Computed values

At the MACE-MPA-0 (machine-learned potential) level, Ti₂CoPtSi₂ in P2₁/m shows a volume of 14.1 Å³/atom.
According to DFT (LDA), the neutral point defect Cuᵢ in antifluorite K₂Se (24-atom cell, Se-rich) has a formation energy of 2.63 eV.
According to DFT-PBEsol, the point defect Ni_{Au} in A15 V₃Au in Pm3̄n (1 in 8) has a lattice constant a of 4.783 Å, a mean distance from the doped site to its 12 nearest neighbours of 2.591 Å and a change in volume per atom of -1.386 %.
According to DFT-r2SCAN, MoSeTe in P6₃mc has a theoretical band gap of 0.66 eV.
According to DFT-r2SCAN, the (010) surface of Al3NPSb in Cm (5.4 Å film) has a theoretical smallest direct gap of 0.785 eV.
According to PET-OMAD-S (machine-learned potential), a (100) slab of CoNiSi₄ in C2/m (12.4 Å film) has a surface energy of 1.49 J/m2.
At the DFT-r2SCAN level, a (112̄0) slab of Cu₄Al₃ in R3̄m (6.7 Å film) shows a work function of 4.33 eV.
At the DFT-PBEsol level, an ultrathin sheet of CdI2-type HfSe₂ (1 layer) shows a theoretical band gap of 0.48 eV. Experimentally, bulk HfSe2 (P-3m1) has a band gap of 1.1 eV.
At the WC level, a (010) slab of InGaAlAs₃ in Imm2 (10.3 Å film) shows an ionization potential of 4.93 eV.
At the DFT-PBEsol level, a (112̄0) slab of MgPb₃ in P6̄m2 (5.3 Å film) (remark: doubtful: it includes the strain energy of another functional's geometry) shows a surface energy of 0.46 J/m2.
According to DFT-PBEsol, the (001) surface of MnP-type CrP in Pnma (11.8 Å film) (remark: doubtful) has a mean distance to the nearest neighbour of 2.278 Å, a distance between the film's outermost nuclei of 10.88 Å and a shortest distance between two atoms of 2.255 Å.
At the PET-OMAD-S (machine-learned potential) level, the neutral point defect V_{B} (site 1 of 4) in Ti₃NbB₄ in Pm (under -2.4% of biaxial strain in the (010) plane (on the ordered crystal's own axes), 32-atom cell, from the pure elements) shows a formation energy of 3.06 eV.
At the MACE-MPA-0+D3(BJ) (machine-learned potential) level, ordered GaP₀.₅Sb₀.₅ in Pmc2₁ shows a bulk modulus of 71 GPa.
According to optB88-vdW, the (010) surface of GeSiO4 in Cmmm (9.2 Å film) has an electron affinity of 5.83 eV.
At the DFT-PBE level, the point defect Sc_{Ti} in AlB2-type TiB₂ in P6/mmm (1 in 8) (remark: doubtful: it includes the strain energy of another functional's geometry) shows a substitution energy of 0.68 eV.
At the DFT-r2SCAN level, the neutral point defect Ga_{As} (site 1 of 2) in ordered GaP₀.₂As₀.₈ in Cm (30-atom cell) shows a mean outward shift of the defect site's first shell of neighbours of -0.019 Å and a largest shift of a host atom of 0.063 Å.